Simulation summary

We ran MACE-MPA-0 (machine-learned potential) on trigonal In2GaSb3 (indium gallium antimonide) (P3m1) (biaxially strained by +3% in the (0001) plane) and found that its volume is 35.5 Å³/atom. When NaCuSe (P4/nmm) is calculated with revPBE, the volume is 20.3 Å³/atom. Measurements on NaCuSe (P4/nmm) find a volume of 19.11 Å³/atom (diffraction). When orthorhombic Gd2TiN3 (gadolinium titanium nitride) (Immm) (biaxially strained by -1% in the (100) plane) is calculated with PBEsol, the volume is 12.6 Å³/atom. We ran MACE-MPA-0 (machine-learned potential) on monoclinic HfO2 (biaxially strained by -1% in the (100) plane) and found that its volume is 11.6 Å³/atom. In experiments on unstrained HfO2 (P21/c), the volume is 11.53 Å³/atom (diffraction). When ZnSiPAs (P3m1) is calculated with PBEsol, the volume is 20.3 Å³/atom. When kesterite Cu2ZnSnSe4 (biaxially strained by -2.25% in the (001) plane) is calculated with RPBE+D3, the volume is 22.7 Å³/atom. In experiments on unstrained Cu2ZnSnSe4 (I-42m), the volume is 22.93 Å³/atom (diffraction). We ran PBEsol on orthorhombic ordered InP0.75As0.25 (Amm2) (ε_[001] = -1%, uniaxial) and found that its volume is 26.0 Å³/atom. We ran r²SCAN on rhombohedral ScLuO3 (scandium lutetium oxide) (R3) and found that its volume is 12.7 Å³/atom. When rhombohedral ScIn3B3 (scandium indium boride) (R3m) is calculated with PET-OMat-S (machine-learned potential), the volume is 21.2 Å³/atom. When TeMoO6 (P4/mmm) is calculated with PET-MAD-S 1.6 (machine-learned potential), the volume is 13.6 Å³/atom. When orthorhombic Sr3TiRu2O9 (strontium titanium ruthenium oxide) (Cmmm) is calculated with SevenNet-0 (machine-learned potential), the volume is 12.5 Å³/atom. We ran PET-OMAD-S (machine-learned potential) on hexagonal Ba3ZrRu2O9 (barium zirconium ruthenium oxide) (P63/mmc) (biaxially strained by -1.2% in the (0001) plane) and found that its volume is 13.4 Å³/atom. In the lab, unstrained Ba3ZrRu2O9 (P63/mmc) shows a volume of 13.76 Å³/atom (diffraction). We ran PBEsol on tetragonal ZrO2 (ε_[110] = +3%, uniaxial) and found that its volume is 11.3 Å³/atom. Experimentally, unstrained ZrO2 (P42/nmc) has a volume of 11.16 Å³/atom (diffraction). We ran r2SCAN+rVV10 on monoclinic Ge9Si2C5 (Pm) (remark: doubtful: it relaxed to a cell whose proportions differ from the given one's by over 8%) and found that its volume is 16.5 Å³/atom. We ran BLYP on delta-V2O5 (C2/c) and found that its volume is 10.9 Å³/atom. Experimentally, V2O5 (Pmmn) has a volume of 12.80 Å³/atom (292 K, diffraction). When orthorhombic CoCdB2 (cobalt cadmium boride) (Amm2) (at 7.5 gigapascals) is calculated with PET-MAD-S 1.6 (machine-learned potential), the volume is 10.3 Å³/atom. We ran LDA on hexagonal Ni-Cu-Sn compound Ni3Cu3Sn2 (P-6m2) and found that its volume is 12.7 Å³/atom. We ran MACE-MPA-0 (machine-learned potential) on tetragonal Mn-Co-Pd compound MnCoPd (I4mm) (remark: doubtful: it relaxed to a cell whose proportions differ from the given one's by over 8%) and found that its volume is 13.4 Å³/atom. When orthorhombic Hf3SnO8 (hafnium tin oxide) (Amm2) is calculated with PBE, the volume is 11.5 Å³/atom. We ran Tersoff (force field) on orthorhombic Si7C (Amm2) and found that its volume is 17.0 Å³/atom. When orthorhombic ordered In0.4Sc0.6N (Immm) is calculated with PET-OMAD-S (machine-learned potential), the volume is 11.7 Å³/atom. We ran TPSS on wurtzite MgO (P63mc) and found that its volume is 12.0 Å³/atom. Measurements on MgO (Fm-3m) find a volume of 9.34 Å³/atom (300 K, diffraction). When zinc-blende GaP (F-43m) is calculated with PBE+D3, the volume is 20.6 Å³/atom. In experiments on GaP (F-43m), the volume is 20.24 Å³/atom (diffraction). When cubic As (Pm-3m) is calculated with rSCAN, the volume is 19.8 Å³/atom. As measured, As (R-3m) has a volume of 21.30 Å³/atom (4 K, diffraction).